DFT results

[DFT-LDA] Ga1 Ge2 In1 Te5 (P3m1), (0001) plane strained biaxially by +2% (remark: doubtful: the k-mesh, or the interpolation on it, may be too coarse): D(E) averaged from about 0.2 eV below to about 0.2 eV above EF = 0.374 states/eV per atom
[DFT (PBE)] B1 C1 Si4 Ti12 (P-62m), +1.6% biaxial strain parallel to (0001), zero out-of-plane strain: average nearest-neighbor distance = 2.500 angstrom, distance from silicon to the closest atom in its first coordination shell = 2.663 angstrom, distance from silicon to the furthest atom in its first coordination sphere = 2.684 angstrom
[SevenNet-l3i5 (machine-learned potential)] Fe3 Li4 Mo1 P4 (Amm2), -3% biaxial strain parallel to (100), zero out-of-plane strain: E_strain = 14.79 meV/atom, average of the two in-plane principal stresses (tension taken as positive) = -5.976 GPa
[DFT (r2SCAN)] GeMgO2 (P21/m): mh* (harmonic average over directions) = 1.088 m_e, highest Gamma-point phonon wavenumber of the calculated cell = 712.4 cm^-1
[MACE-MPA-0 (machine-learned potential)] In2 N6 Sc3 Y1 (Cm), -0.75% [100] uniaxial strain: volume = 12.4 Å³/atom
[revPBE+D3] Ca1 Cd1 Cl4, isolated sheet, uniaxial strain of -3% in the sheet plane, transverse to the shortest primitive vector: electron affinity (EA) = 3.97 eV
[DFT (PBE)] GdPtHgCd (F-43m), +2.4% uniaxial strain along [111]: volume = 21.9 Å³/atom
[PET-OMat-S+D3(BJ) (machine-learned potential)] cinnabar (HgS) (P3221), -1% biaxial strain in the (0001) plane: volume = 23.4 Å³/atom; vs experiment: unstrained HgS (P3221): volume = 23.55 Å³/atom (diffraction)